Computed values

Within r2SCAN+rVV10, InOCl in Pmmn is found to have a volume per atom of 19.4 Å^3/atom.

Within r2SCAN+rVV10, orthorhombic Br₃CaIn in No. 63 is found to have a volume per atom of 31.7 Å^3/atom.

Within r2SCAN, ZnInPS in R3m is found to have a volume per atom of 22.9 Å^3/atom.

Ta2Te in P4/nmm was studied in r2SCAN+rVV10, where its volume per atom equals 21.5 Å^3/atom.

orthorhombic Ba₂GeTe₄ in No. 40 was studied in r2SCAN+rVV10, where its volume per atom equals 38.7 Å^3/atom.

Measurements on Na3Sc2(BO3)3 (R-3c) find a volume of 12.53 Å³/atom (293 K, diffraction). Na3Sc2(BO3)3 in R-3c was studied in r2SCAN, where its volume per atom equals 12.5 Å^3/atom.

hexagonal As₂Br₉K₃ in No. 176 was studied in r2SCAN+rVV10, where its volume per atom equals 31.3 Å^3/atom.

Measurements on AlF7MgNa2 (Imma) find a volume of 11.64 Å³/atom (diffraction). Within r2SCAN, weberite (AlF₇MgNa₂) is found to have a volume per atom of 11.6 Å^3/atom.